Simulation summary

compound  symmetry  system  theory  remark  result  measured
trigonal C1 In2 S1  P3m1  -  GGA-PBEsol  -  formation energy 0.3 eV/atom  -
hexagonal C3 Ge1 Si2  P6₃mc  at the lattice parameters of TiSi₂C₃  GLLB-SC  -  electron effective mass 0.48 m_e  -
La₂Ti₂O₇ pyrochlore  -  +1% biaxial strain parallel to (001)  MACE-MPA-0 (machine-learned potential)  -  energy relative to the unstrained cell 2.416 meV/atom; mean in-plane stress, positive in tension 2.928 GPa  -
monoclinic Fe3 Mn2 Ni5  P2/m  (001) biaxial strain, ε∥ = +3%, ε⊥ = 0  GGA-PBE  -  density of states within about 0.2 eV of the Fermi level 0.726 states/eV per atom; spin polarisation near the Fermi level -45.61 %; largest spin moment on one atom 3.438 μB; energy relative to the unstrained cell 22.76 meV/atom; mean in-plane stress, positive in tension 9.525 GPa  -
trigonal B5 Ga1 N5 P1  P3m1  +2.4% biaxial strain parallel to (0001)  GGA-PBE  -  strain normal to the (0001) plane -0.504 %  -
RbCsCuBr4  I-4m2  -  PET-OMat-S (machine-learned potential)  without LO-TO splitting  highest zone-center phonon 217 cm-1  -
trigonal La1 O3 Y1  P3m1  -  LDA  -  static dielectric constant 20  La1 O3 Y1 (Pnma): static permittivity 29 (film, La2O3 and Y2O3 combined 1:1)
tetragonal ZrH₂  -  -  LDA  -  density of states within about 0.2 eV of the Fermi level 0.216 states/eV per atom; mean Fermi velocity 4.325 10⁵ m/s  -
tetragonal Cd4 Ga1 Ni5  P4/m  -  PET-OMat-S (machine-learned potential)  -  formation energy -0.1 eV/atom  -
33R-SiC  R3m  -  PET-MAD-S 1.6 (machine-learned potential)  -  formation energy -0.3 eV/atom  SiC (phase not stated): formation enthalpy -66.2 kJ/mol (298 K)
trigonal Mo1 Se5 Te3 W3  P3m1  -  rev-vdW-DF2  doubtful: the gap is so narrow that the bands may be inverted  electron effective mass 0.71 m_e  -
Ga3PAsSb  Imm2  -  GGA-PBE  -  elastic Debye temperature 313.1 K  -
MnSe  I-4m2  +1% biaxial strain in the (110) plane  GGA-PBE  -  volume 25 Å³/atom  unstrained MnSe (P63mc): volume 24.70 Å³/atom (diffraction)
orthorhombic C2 Hf4 N3 Zr1  Imm2  -0.5% biaxial strain parallel to (001)  PBE+SOC  -  calculated band gap 0.0 eV  -
RuCo5  P2/m  -  GGA-PBE  -  lattice constant a 4.396 Å; lattice constant b 2.529 Å; lattice constant c 6.191 Å; density 9.547 g/cm³; mean distance to the nearest neighbour 2.489 Å; β of the conventional cell 90.21 °  -
trigonal As3 Ga2 In2 Sb1  P3m1  -  GGA-PBEsol  -  volume 27 Å³/atom  -